With DD-r²SCANH, we obtain for the Sb_S defect in monoclinic Al2Na2SSe3 [C2] (1 in 6) (remark: doubtful) a computed largest Eg near the Fermi energy of 2.364 eV.
Calculations on the As_S defect in tetragonal Be2SSe [P-4m2] (6.25% As) with r²SCAN+D3(BJ) yield a computed largest Eg near the Fermi energy of 2.112 eV and a computed energy separation between the highest filled and lowest empty states of 0.407 eV.
Calculations on the In_Si defect in monoclinic silicon disulfide (SiS2) [P21/c] (12.5% In) with HSE06+D3(BJ) yield a computed largest Eg near the Fermi energy of 2.616 eV, a computed energy separation between the highest filled and lowest empty states of 0.608 eV, a net spin magnetic moment per cell of 1 Bohr magnetons and a largest single-site spin moment (m_max) of 0.319 Bohr magnetons.
With LC-ωPBE, we obtain for the neutral La_Li defect (site 2 of 3) in monoclinic LaLi3At6 [C2] (30-atom cell) (remark: doubtful) a computed largest Eg near the Fermi energy of 4.609 eV and a computed energy separation between the highest filled and lowest empty states of 4.609 eV.
Calculations on Sr substituting for K in KTe3O6F [R-3] (1 in 4) with HSE06 yield a computed largest Eg near the Fermi energy of 4.226 eV and a computed energy separation between the highest filled and lowest empty states of 0.000 eV.
With HISS, we obtain for the neutral Pd_Se defect in a sheet of palladium selenite (PdSeO3) (40-atom cell) a computed largest Eg near the Fermi energy of 1.997 eV and a computed energy separation between the highest filled and lowest empty states of 1.997 eV.
With TM, we obtain for cubic Cu3Y3Sb4 [I-43d] a computed largest Eg near the Fermi energy of 0.312 eV and a computed energy separation between the highest filled and lowest empty states of 0.312 eV.
Calculations on the neutral V_Sc defect (site 2 of 2) in cubic Sc7YN8 [Fm-3m] (32-atom cell) with r²SCAN+SOC yield a computed largest Eg near the Fermi energy of 0.574 eV and a computed energy separation between the highest filled and lowest empty states of 0.000 eV.
With LDA, we obtain for tetragonal CoCsC4O4 [I-4] a computed largest Eg near the Fermi energy of 3.785 eV and a computed energy separation between the highest filled and lowest empty states of 3.785 eV.
With HSE06, we obtain for the Be_Si defect in tetragonal tribarium silicate (Ba3SiO5) [I4/mcm] (1 in 4) a computed largest Eg near the Fermi energy of 3.036 eV, a computed energy separation between the highest filled and lowest empty states of 1.724 eV, a net spin magnetic moment per cell of 2 Bohr magnetons and a largest single-site spin moment (m_max) of 0.419 Bohr magnetons.
Calculations on Cu substituting for Zn in Zn2AlNO2 [Cmc21] (1 in 12) with SOGGA yield a computed largest Eg near the Fermi energy of 0.999 eV and a computed energy separation between the highest filled and lowest empty states of 0.073 eV.
With HISS, we obtain for trigonal Nb6Mg3O11 [P-3m1] a computed largest Eg near the Fermi energy of 1.663 eV and a computed energy separation between the highest filled and lowest empty states of 1.663 eV.
With HSEsol, we obtain for hexagonal BiNaK2 [P63/mmc] a computed largest Eg near the Fermi energy of 0.407 eV and a computed energy separation between the highest filled and lowest empty states of 0.407 eV.
With RS-DDH, we obtain for the Ta_Sc defect in thortveitite-type scandium disilicate (1 in 6) a computed largest Eg near the Fermi energy of 4.557 eV, a computed energy separation between the highest filled and lowest empty states of 2.575 eV, a net spin magnetic moment per cell of 2 Bohr magnetons and a largest single-site spin moment (m_max) of 1.030 Bohr magnetons.
With r2SCAN, we obtain for Se substituting for Cl in K4AuCl3 [Pm-3m] (1 in 12) a computed largest Eg near the Fermi energy of 3.501 eV and a computed energy separation between the highest filled and lowest empty states of 0.000 eV.
With HSE06, we obtain for a neutral Cs interstitial in CsMnO6At [P312] (27-atom cell) (remark: doubtful) a computed largest Eg near the Fermi energy of 1.193 eV.
Calculations on the Cd_Li defect in cubic lithium orthoniobate (Li3NbO4) [I-43m] (1 in 12) with HISS yield a computed largest Eg near the Fermi energy of 3.093 eV, a computed energy separation between the highest filled and lowest empty states of 2.371 eV, a net spin magnetic moment per cell of 1 Bohr magnetons and a largest single-site spin moment (m_max) of 0.503 Bohr magnetons.
When undoped In5CuSe8 (phase not stated) is measured, the band gap is 1.32 eV (ordered vacancy compound). Calculations on the neutral Li_i defect in monoclinic In5CuSe8 [C2] (28-atom cell) with MGGAC yield a computed largest Eg near the Fermi energy of 0.642 eV and a computed energy separation between the highest filled and lowest empty states of 0.000 eV.
With LDA, we obtain for monoclinic Zn3Cd2S5 [Cm] a computed largest Eg near the Fermi energy of 1.255 eV and a computed energy separation between the highest filled and lowest empty states of 1.255 eV.
In experiments on undoped SnS2 (4-layer polytype, P63mc), the band gap is 2.22 eV (optical absorption). With HSE06, we obtain for the Hf_Sn defect in 4H-tin disulfide (1 in 8) a computed largest Eg near the Fermi energy of 1.598 eV and a computed energy separation between the highest filled and lowest empty states of 1.598 eV.
Calculations on the neutral S_i defect in hexagonal calcium sulfate (CaSO4) [P6422] (54-atom cell) with PBEsol (remark: doubtful: the cell isn't fully relaxed) yield a computed largest Eg near the Fermi energy of 3.168 eV and a computed energy separation between the highest filled and lowest empty states of 3.168 eV.
With HSE06+D3(BJ), we obtain for monoclinic Sn2ZrS5Se [Cm] a computed largest Eg near the Fermi energy of 1.209 eV and a computed energy separation between the highest filled and lowest empty states of 1.209 eV.
Measurements on undoped LiGeSe2 (P-1) find a band gap of 2.08 eV (UV-visible-NIR diffuse reflectance). Calculations on the Al_Ge defect (site 3 of 3) in triclinic LiGeSe2 [P-1] (1 in 6) with PBEsol yield a computed largest Eg near the Fermi energy of 1.261 eV and a computed energy separation between the highest filled and lowest empty states of 0.000 eV.
As measured, undoped CoCr2O4 (Fd-3m) has a band gap of 2.5 eV (single crystal, 10 K, optical conductivity onset from reflectivity). Calculations on the Ga_Co defect in tetragonal cobalt chromite (CoCr2O4) [I41/amd] (1 in 4) with r²SCANh (remark: doubtful: the moment doesn't fit the electron count, so bands are partly filled on this k-mesh) yield a computed largest Eg near the Fermi energy of 1.992 eV, a computed energy separation between the highest filled and lowest empty states of 0.000 eV, a net spin magnetic moment per cell of 15.75 Bohr magnetons and a largest single-site spin moment (m_max) of 2.959 Bohr magnetons.
With HSE06, we obtain for Sb substituting for Hg in Cu2HgSiSe2Te2 [Fmm2] (1 in 4) a computed largest Eg near the Fermi energy of 0.547 eV and a computed energy separation between the highest filled and lowest empty states of 0.000 eV.
With DD-RSH-CAM, we obtain for the neutral Ar_i defect in monoclinic PtBaAs2O8 [C2/m] (36-atom cell) a computed largest Eg near the Fermi energy of 5.464 eV and a computed energy separation between the highest filled and lowest empty states of 5.464 eV.
With HSE06, we obtain for a neutral O interstitial in TiGe3O8 [P2/m] (48-atom cell) a computed largest Eg near the Fermi energy of 3.192 eV and a computed energy separation between the highest filled and lowest empty states of 3.192 eV.
Calculations on the neutral V_H defect in trigonal Cs3H2Br [P-3m1] (24-atom cell) with DD-r²SCANH yield a computed largest Eg near the Fermi energy of 2.826 eV, a computed energy separation between the highest filled and lowest empty states of 2.069 eV, a net spin magnetic moment per cell of 1 Bohr magnetons and a largest single-site spin moment (m_max) of 0.016 Bohr magnetons.
Experimentally, undoped Al2SiO5 (Pnma) has a band gap of 9.1 eV (single crystal, XPS valence edge plus core-level electron energy loss onset). With r2SCAN, we obtain for Sn substituting for Si in sillimanite (Al2SiO5) [Pnma] (1 in 4) a computed largest Eg near the Fermi energy of 4.457 eV and a computed energy separation between the highest filled and lowest empty states of 4.457 eV.
Calculations on a neutral Be vacancy in BeCu2I4 [I-42m] (35-atom cell) with B3LYP yield a computed largest Eg near the Fermi energy of 3.155 eV and a largest single-site spin moment (m_max) of 0.171 Bohr magnetons.
Calculations on the neutral V_Se defect in rhombohedral Mg2SeTe [R3m] (52-atom cell) with MGGAC yield a computed largest Eg near the Fermi energy of 2.392 eV and a computed energy separation between the highest filled and lowest empty states of 2.392 eV.
In the lab, undoped Li3TaO4 (alloy, Fm-3m) shows a band gap of 4.65 eV. With vdW-DF, we obtain for the neutral V_Li defect (site 4 of 6) in monoclinic lithium orthotantalate (Li3TaO4) [P2/c] (48-atom cell) a computed largest Eg near the Fermi energy of 4.305 eV and a computed energy separation between the highest filled and lowest empty states of 0.172 eV.